Calculated properties

Zn2SeTe (P-4m2)
functional: HSE
calculated min. direct gap: 1.821 eV
expt.: ZnSe0.5Te0.5 (alloy, F-43m): band gap = 2.3 eV

Zr2GeSiO8 (I-4m2)
functional: HSE
calculated band gap E$_g$: 6.38 eV

CePbGa2O6 (R32), -0.75% uniaxial strain along [0001]
functional: GGA-PBE
⟨ε$_⊥$⟩: 0.158 %

VTa$_2$NbC$_4$ (Pmm2, No. 25)
functional: LDA
remark: doubtful: the average over energy may be far from the value at the Fermi level itself, and can even change the other way
mean density of states in a window of roughly ±0.2 eV centred on E$_F$: 0.398 states/eV per atom

yttrium phosphide (Fm-3m, No. 225)
functional: LDA
cell volume per atom: 21.5 Å3/atom
expt.: volume = 22.69 Å³/atom (diffraction)

ordered Sr$_{0.5}$Ca$_{0.5}$HfO$_3$ (P4/mmm, No. 123)
functional: r²SCAN
cell volume per atom: 13.8 Å3/atom

ThSbTe (P4/nmm, No. 129)
functional: SevenNet-0 (machine-learned potential)
E$_f$: -1.07 eV atom⁻¹

ordered Zn$_{0.5}$Hg$_{0.5}$S (P-4m2, No. 115)
functional: GGA-PBE
remark: doubtful: it includes the strain energy of another functional's geometry
E$_f$: -0.45 eV atom⁻¹

SrAl$_2$ZrO$_6$ (R32, No. 155), at 12 GPa
functional: GGA-PBE
remark: doubtful
directionally averaged hole effective mass (harmonic mean): 1.938 m_0

H$_2$PbMoO$_6$ (R-3, No. 148)
functional: GGA-PBE
remark: doubtful
directionally averaged hole effective mass (harmonic mean): 1.936 m_0

ordered Cd$_{0.25}$Hg$_{0.25}$Zn$_{0.5}$S (P3m1, No. 156), -1% biaxial strain in the (0001) plane
functional: GGA-PBE
strain energy: 1.627 meV/atom
average in-plane stress (tensile positive): -1.028 GPa

ordered Hf$_{0.5}$Zr$_{0.5}$O$_2$ (P-4m2, No. 115)
functional: PBE0
calculated min. direct gap: 6.740 eV

α-rhodium(III) oxide, +3% biaxial strain in the (0001) plane, other dimensions held
functional: GGA-PBEsol
calculated band gap E$_g$: 0.33 eV
expt.: unstrained Rh2O3 (I, R-3c): band gap = 1.4 eV

ordered Sn$_{0.5}$Ge$_{0.5}$ (I-4m2, No. 119), +3.6% uniaxial strain along [110]
functional: GGA-PBE
cell volume per atom: 24.1 Å3/atom

rock-salt tin selenide (Fm-3m, No. 225)
functional: r²SCAN
cell volume per atom: 27.1 Å3/atom
expt.: volume = 27.27 Å³/atom (diffraction)

rock-salt tin telluride, -2% biaxial strain in the (110) plane
functional: PBE+SOC
remark: without LO-TO splitting
highest phonon wavenumber at q = 0 (without LO–TO splitting): 41 1/cm
expt.: unstrained SnTe (rock salt, Fm-3m): zone-centre TO phonon = 3.2 meV (4 K)

CaHfAl$_5$Sb$_5$ (Cm, No. 8)
functional: GGA-PBE
remark: doubtful: it includes the strain energy of another functional's geometry
E$_f$: -0.12 eV atom⁻¹

SnSi7 (Amm2), +2% biaxial strain in the (001) plane
functional: LAK
cell volume per atom: 22.8 Å3/atom

wurtzite zinc oxide
functional: PET-OMAD-S (machine-learned potential)
C$_{44}$: 33.56 GPa
Voigt-Reuss-Hill Poisson ratio ν$_{VRH}$: 0.377
isotropic aggregate V$_P$: 5.820 km s⁻¹
transverse wave speed c$_T$ in a polycrystalline solid: 2.591 km s⁻¹
Debye temperature (elastic): 382.2 K
expt.: C44 = 42.5 GPa (hexagonal, single crystal, 293 K), Poisson's ratio = 0.345 (isotropic average of measured elastic constants), longitudinal speed of sound = 6.4 km/s (zincite), transverse speed of sound = 3 km/s, Debye temperature = 410 K (zincite, from elastic constants)

InGa4AlP6 (R3), +2% biaxial strain in the (0001) plane, other dimensions held
functional: MACE-MPA-0 (machine-learned potential)
strain energy: 10.00 meV/atom
average in-plane stress (tensile positive): 3.504 GPa

magnesium bismuthide (P-3m1, No. 164), on the lattice of Mg3Sb2
functional: GGA-PBE
remark: doubtful
C$_{44}$: 21.43 GPa
Voigt-Reuss-Hill Poisson ratio ν$_{VRH}$: 0.351
isotropic aggregate V$_P$: 3.523 km s⁻¹
transverse wave speed c$_T$ in a polycrystalline solid: 1.687 km s⁻¹
Debye temperature (elastic): 188.4 K
expt.: unstrained Mg3Bi2 (P-3m1): longitudinal speed of sound = 3.12 km/s (polycrystal, resonant ultrasound spectroscopy), transverse speed of sound = 1.522 km/s (polycrystal, resonant ultrasound spectroscopy), Debye temperature = 175 K (single crystal, calorimetric, T^3 term of low-temperature heat capacity)

ordered In$_{0.25}$Ga$_{0.75}$P (R3m, No. 160)
functional: TPSS
calculated band gap E$_g$: 1.02 eV

ordered SrTi$_{0.5}$Zr$_{0.5}$O$_3$ (P4mm, No. 99)
functional: LDA
mass per unit volume: 5.340 g/cm³
mean nearest-neighbour distance: 2.062 angstrom
a-axis lattice constant: 5.592 angstrom
cell length c: 4.080 angstrom
mean Zr-site bond distance (CN = 6): 2.047 angstrom

ruthenium tetroxide (C2/c, No. 15)
functional: r2SCAN+D3(BJ)
electron band mass: 2.37 m_0

TaTi2MoCN3 (No. 156)
functional: HSE03
calculated band gap E$_g$: 0.00 eV

Ba$_2$LaSbO$_6$ (R-3, No. 148), +2% biaxial strain in the (0001) plane
functional: GW (G0W0 from PBE)
calculated min. direct gap: 5.356 eV

TaMoS$_4$ (P-3m1, No. 164), +1.6% biaxial strain in the (10-10) plane, other dimensions held
functional: PBE+D3(BJ)
mean density of states in a window of roughly ±0.4 eV centred on E$_F$: 0.317 states/eV per atom
strain energy: 3.503 meV/atom
average in-plane stress (tensile positive): 2.112 GPa

Ni$_2$Pt (Immm, No. 71)
functional: GGA-PBEsol
mass per unit volume: 14.31 g/cm³
mean nearest-neighbour distance: 2.539 angstrom
a-axis lattice constant: 2.631 angstrom
lattice parameter b: 3.562 angstrom
cell length c: 7.734 angstrom
mean Ni-site bond distance (CN = 12): 2.574 angstrom

ScFeGe (P-62m, No. 189), -1% biaxial strain in the (10-10) plane
functional: GGA-PBE
remark: doubtful
magnetic moment: 0.59 μ_B/atom

TiW (Cmmm), +1.6% biaxial strain in the (010) plane, other dimensions held
functional: GGA-PBE
mean nearest-neighbour distance: 2.785 angstrom
shortest W–X distance (X in the first shell): 2.785 angstrom
first-shell W bond distance (max.): 2.792 angstrom

palladium (Fm-3m, No. 225), +1% biaxial strain in the (001) plane
functional: GGA-PBEsol
calculated band gap E$_g$: 0.00 eV
expt.: unstrained Pd (Fm-3m): band gap = 0 eV (a metal, no gap)

SiGe (Pmma)
functional: GGA-PBE
a-axis lattice constant: 3.958 angstrom
lattice parameter b: 3.964 angstrom
cell length c: 5.594 angstrom
mass per unit volume: 3.811 g/cm³
mean nearest-neighbour distance: 2.405 angstrom